First-principles data

* Ni(001) on La2SiO5(−101) (X1 oxyorthosilicate structure): r²SCAN+rVV10 (remark: this method failed a lab check: a work of adhesion's change between two substrates) work of separation 1.45 J/m², work of adhesion (at most twice the metal's surface energy) 1.45 J/m², contact angle 120 degrees
* B1 TiC: r²SCAN volume 10.1 Å³ per atom [experimental value: volume 10.13 Å³/atom (diffraction)]
* orthorhombic ZrGe2(010) on a B1 KF(100) substrate: r²SCAN+rVV10 shortest distance across 2.51 Å, interface dipole 3.49 eV
* ZrTe in P-6m2, (10-11) surface: r²SCAN surface energy 1.10 J/m²
* Bi2Te2Se on phosphorene: r²SCAN+rVV10 binding energy 16.9 meV/Å², spacing 3.53 Å, interface dipole -0.0541 eV
* Fm-3m MgO(100) on F-43m BeS(100): r²SCAN+rVV10 with HSE06 band edges valence offset (film less substrate) -2.15 eV, conduction offset (film less substrate) 0.468 eV
* tetragonal SnO2(100) grown on monoclinic BiScO3(010): r²SCAN+rVV10 with HSE06 band edges valence offset (film less substrate) -1.31 eV, conduction offset (film less substrate) -2.05 eV
* hexagonal Ti(10-11) on a sillenite-type Bi12GeO20(110) substrate: r²SCAN+rVV10 (remark: this method failed a lab check: work of separation) work of separation 3.84 J/m²